Computed values

- Mo₂RuNi (Pmm2): DFT (PBEsol) (remark: without LO-TO splitting) maximum zone-center phonon frequency (no LO-TO splitting) 239 cm^-1
- Na₂TlInBr₄ (P2/m), [100] axis strained uniaxially by +3%: MACE-MPA-0 (machine-learned potential) (remark: without LO-TO splitting) maximum zone-center phonon frequency (no LO-TO splitting) 140 cm^-1
- Ti3Pt3Ge2Si (I-4m2): DFT (PBEsol) (remark: without LO-TO splitting) maximum zone-center phonon frequency (no LO-TO splitting) 334 cm^-1
- MgTiRhIn (F4̄3m): PET-OMAD-S+D3(BJ) (machine-learned potential) (remark: without LO-TO splitting) maximum zone-center phonon frequency (no LO-TO splitting) 327 cm^-1
- Mn₂CdZnO₄ (I4̄2m): DFT (PBEsol) (remark: not the ground state; without LO-TO splitting) maximum zone-center phonon frequency (no LO-TO splitting) 484 cm^-1
- PdAg₅ (Cmmm): EAM (force field) (remark: without LO-TO splitting) maximum zone-center phonon frequency (no LO-TO splitting) 182 cm^-1
- V₅Cu (Cmmm): HSE06 hybrid DFT (remark: without LO-TO splitting) maximum zone-center phonon frequency (no LO-TO splitting) 314 cm^-1
- LaTaO₄ (Cmc2₁), [010] axis strained uniaxially by +1%: DFT (PBEsol) (remark: without LO-TO splitting) maximum zone-center phonon frequency (no LO-TO splitting) 818 cm^-1; vs experiment: unstrained LaTaO4 (P21/c): highest zone-centre phonon = 832 cm⁻¹ (polycrystal, 97.5% dense, infrared reflectivity fit)
- GaAl₃PAs₃ (Cm), biaxially strained by -1.5% in the (010) plane: r²SCAN+D3(BJ) (remark: without LO-TO splitting) maximum zone-center phonon frequency (no LO-TO splitting) 440 cm^-1
- PN₂F₅ (P1): rVV10 (remark: without LO-TO splitting) maximum zone-center phonon frequency (no LO-TO splitting) 2320 cm^-1
- HfSSe (Pmn2₁): rVV10 (remark: without LO-TO splitting) maximum zone-center phonon frequency (no LO-TO splitting) 299 cm^-1
- VWO2 (R-3m): DFT (PBEsol) (remark: without LO-TO splitting) maximum zone-center phonon frequency (no LO-TO splitting) 607 cm^-1